We ran r²SCAN on Nb2CuAl (Pmmm, no. 47) (+0.5% biaxial strain parallel to (001)) (remark: doubtful) and found that its average Fermi velocity is 3.658 10⁵ m/s.

When ZrWTi2N4 (P-3m1, no. 164) (+2.25% shear, axes [1-100] and [11-20]) is calculated with GGA-PBEsol, the electronic DOS in a window of about ±0.2 eV centered on the Fermi energy is 0.549 states/eV per atom, the E_strain is 2.748 meV atom⁻¹ and the stress in shear is 3.761 GPa.

We ran GGA-PBEsol on NaPd3 (I4/mmm) (+1% biaxial strain in the (001) plane) and found that its (001) out-of-plane strain is -1.351 %.

We ran HSE06@PBE on ordered CaBr1.5Cl0.5 (Pm, no. 6) and found that its theoretical energy gap is 5.95 eV.

When NaCrSe2 (R-3m, no. 166) (fixed NaCrS2 cell) is calculated with GGA-PBEsol, the max. atomic spin moment m_s is 2.865 Bohr magnetons.

We ran MACE-MPA-0 (machine-learned potential) on Ga2SiO5 (Pnma, no. 62) and found that its heat of formation is -2.35 eV/atom.

When ordered Ge0.5Si0.5O2 (Cmmm, no. 65) (fixed ZrSiO4 cell) is calculated with HSE06, the theoretical minimum direct band gap is 2.335 eV.

We ran MACE-MPA-0 (machine-learned potential) on In4P2AsSb (P-4m2) and found that its heat of formation is -0.19 eV/atom.

We ran GGA-PBEsol on Au2NiSn (Fm-3m, no. 225) and found that its electronic DOS in a window of about ±0.2 eV centered on the Fermi energy is 0.589 states/eV per atom and its average Fermi velocity is 5.939 10⁵ m/s.

When Ba2AlTaO6 (Amm2, no. 38) (fixed Ba2ScTaO6 cell) is calculated with GGA-PBE, the mean NN distance is 2.129 angstrom and the mean Al-site bond distance (CN = 6) is 2.119 angstrom.

When TaVP2 (Imm2, no. 44) is calculated with MACE-MPA-0 (machine-learned potential), the bulk modulus K is 202 GPa.

When a 2D slab of HgSiCSe is calculated with WC, the electronic DOS in a window of about ±0.2 eV centered on the Fermi energy is 0.424 states/eV per atom.

We ran GGA-PBE on TaZrN2 (P-6m2, no. 187) and found that its heat of formation is -1.24 eV/atom.

We ran RPBE on hcp Y and found that its bulk resistivity × MFP, basal plane is 15.22 10⁻¹⁶ Ω m² and its ρ_0λ along c is 6.341 10⁻¹⁶ Ω m².

When AgSn (P3m1, no. 156) is calculated with GGA-PBEsol, the average volume per atom is 21.3 Å3/atom.

We ran LDA on BiSbSe2Te (R3m, no. 160) (+2.4% biaxial strain parallel to (0001)) (remark: without LO-TO splitting) and found that its highest Γ-point phonon frequency is 172 cm-1. Measurements on unstrained BiSbSe2Te (R3m) find a highest zone-centre phonon of 186.6 cm⁻¹ (5 K, polarised Raman scattering).

When In2NP (P-6m2, no. 187) is calculated with LDA (remark: doubtful), the electronic DOS in a window of about ±0.2 eV centered on the Fermi energy is 0.247 states/eV per atom.

When Cd3Zn3S5Se (P3m1, no. 156) (uniaxial [11-20] strain of +3%) is calculated with PET-OMat-S (machine-learned potential), the average volume per atom is 23.9 Å3/atom.

We ran PBE+U on AgFeF3 (Pnma, no. 62) and found that its unit cell dimension a is 5.769 angstrom, its b is 8.242 angstrom and its lattice parameter c is 5.738 angstrom.

We ran r²SCAN on CaAl2Si2-type BaCd2As2 and found that its unit cell dimension a is 4.546 angstrom, its lattice parameter c is 7.739 angstrom, its calculated density is 6.138 g/cc and its mean NN distance is 2.866 angstrom. Measurements on it find a = 4.492, c = 7.689 Å (powder X-ray diffraction).

When Cr2Se3 (R-3, no. 148) (uniaxial [0001] strain of +2.25%) is calculated with HSE06, the max. atomic spin moment m_s is 3.070 Bohr magnetons. In experiments on unstrained Cr2Se3 (R-3), the ordered moment is 2.6 μB (for Cr, 6.5 K, quoted from the magnetic structure study of Adachi et al.).

We ran PBE+D3(BJ) on NbMo3Se8 (Pmm2, no. 25) (uniaxial [001] strain of +3%) (remark: doubtful) and found that its electronic DOS in a window of about ±0.4 eV centered on the Fermi energy is 0.271 states/eV per atom.

We ran RPBE on Lu (P63/mmc) (at 6 GPa) and found that its electronic DOS in a window of about ±0.2 eV centered on the Fermi energy is 1.623 states/eV per atom.

When Cu12AlZnBi2 (P-6m2, no. 187) (uniaxial [11-20] strain of -0.8%) is calculated with GGA-PBEsol, the lattice parameter c is 8.405 angstrom, the calculated density is 9.668 g/cc, the mean NN distance is 2.554 angstrom, the shortest Al–neighbor distance in the first coordination shell is 2.621 angstrom, the first-shell Al bond distance (max.) is 2.757 angstrom and the mean transverse normal strain is 0.311 %.

When BiRuO3 (R3c, no. 161) (uniaxial [0001] strain of -1.2%) is calculated with r²SCAN, the unit cell dimension a is 5.762 angstrom, the lattice parameter c is 12.58 angstrom, the calculated density is 9.864 g/cc, the mean NN distance is 2.112 angstrom, the shortest O–neighbor distance in the first coordination shell is 2.049 angstrom and the first-shell O bond distance (max.) is 2.068 angstrom.

When ScNbO4 (P-4m2, no. 115) (fixed YNbO4 cell) is calculated with GGA-PBEsol (remark: doubtful), the average electron effective mass is 0.61 m0.

When Fe2Pd3Ag3 (P4mm, no. 99) (fixed Fe2Co3Ag3 cell) is calculated with LAK, the magnetization M is 0.93 μ_B/atom.

When Cu2CoSiS4 (I-42m, no. 121) (+0.8% biaxial strain parallel to (001)) is calculated with r²SCAN, the average volume per atom is 17.6 Å3/atom. In experiments on unstrained Cu2CoSiS4 (I-42m), the volume is 17.87 Å³/atom (diffraction).

When rock-salt HfC (Fm-3m) is calculated with PET-MAD-S 1.6 (machine-learned potential) (remark: without LO-TO splitting), the highest Γ-point phonon frequency is 411 cm-1.

When CdCu5O6 (Cm, no. 8) is calculated with MACE-MPA-0 (machine-learned potential) (remark: without LO-TO splitting), the highest Γ-point phonon frequency is 440 cm-1.

When Ir3Pd (Pm-3m, no. 221) is calculated with LDA, the theoretical energy gap is 0.00 eV.

We ran GGA-PBEsol on InAl2As2Sb (Imm2, no. 44) (uniaxial [010] strain of +1.6%) and found that its theoretical minimum direct band gap is 0.534 eV.